Computed values

Within PET-OMat-S (machine-learned potential), As2InTi (P3m1, #156) is found to have an average volume per atom of 27.1 Å^3/atom.
Within GGA-PBEsol, COTi2 (R-3m, #166) is found to have an average volume per atom of 9.8 Å^3/atom.
Within MACE-MPA-0 (machine-learned potential), Mg3P2 (P-3m1) is found to have an average volume per atom of 19.6 Å^3/atom. When Mg3P2 (Pn-3m) is measured, the volume is 20.75 Å³/atom (diffraction).
Within PBE+D3, AlGaPSb (Pm, #6) is found to have an average volume per atom of 24.9 Å^3/atom.
AlGa6InN8 (Cm, #8) was studied in r²SCAN, where its average volume per atom equals 11.8 Å^3/atom.
Ge2HfNi2Pd (P4mm, #99) was studied in GGA-PBEsol, where its average volume per atom equals 14.4 Å^3/atom.
Al3Co2InNi2 (I4mm, #107) was studied in PET-OMat-S (machine-learned potential), where its average volume per atom equals 12.8 Å^3/atom.
Within GGA-PBEsol, Ge2TaTi (Amm2, #38) is found to have an average volume per atom of 16.1 Å^3/atom.
AsO14Sb3Si2 (P3, #143) was studied in SevenNet-0 (machine-learned potential), where its average volume per atom equals 14.8 Å^3/atom.
Within GGA-PBE, As2GaIn3N2 (Cmm2, #35) is found to have an average volume per atom of 20.7 Å^3/atom.
Within r²SCAN, Ta3Nb (Fm-3m) is found to have an average volume per atom of 18.2 Å^3/atom.
AlIn3N2As2 (P3m1) was studied in GGA-PBE, where its average volume per atom equals 20.6 Å^3/atom.
ordered Hf0.25Ti0.75O2 (Immm, #71) was studied in MACE-MPA-0 (machine-learned potential), where its average volume per atom equals 11.2 Å^3/atom.
Within CHGNet 0.3.0 (machine-learned potential), AlGaIn2P4 (P-42m, #111) is found to have an average volume per atom of 23.0 Å^3/atom.
gamma-N4Si3 was studied in PET-OMat-S+D3(BJ) (machine-learned potential), where its average volume per atom equals 8.3 Å^3/atom. In experiments on N4Si3 (P63/m), the volume is 10.39 Å³/atom (150 K, diffraction).
Within PET-MAD-S 1.6+D3(BJ) (machine-learned potential), Mo3S4Se2 (P1, #1) is found to have an average volume per atom of 18.8 Å^3/atom.
Within r²SCAN, GeSi4Sn (C2221, #20) is found to have an average volume per atom of 22.7 Å^3/atom.
Within GGA-PBEsol, Al3Zn2 (Immm, #71) is found to have an average volume per atom of 15.5 Å^3/atom.
As2Ga3Sb (I-4m2, #119) was studied in PET-MAD-S 1.6 (machine-learned potential), where its average volume per atom equals 24.8 Å^3/atom.
Within rev-vdW-DF2, Mo4S3TeSe4 (Pm) is found to have an average volume per atom of 20.1 Å^3/atom.
Within GGA-PBEsol, AsGaTa (C2, #5) is found to have an average volume per atom of 16.0 Å^3/atom.
Ag3Co3Sn2 (Pmm2, #25) was studied in GGA-PBE, where its average volume per atom equals 16.6 Å^3/atom.
Hg3ZnS3Se (Pm) was studied in PET-MAD-S 1.6 (machine-learned potential), where its average volume per atom equals 25.2 Å^3/atom.
SiTi2Zn (Pmmm, #47) was studied in GGA-PBEsol, where its average volume per atom equals 14.4 Å^3/atom.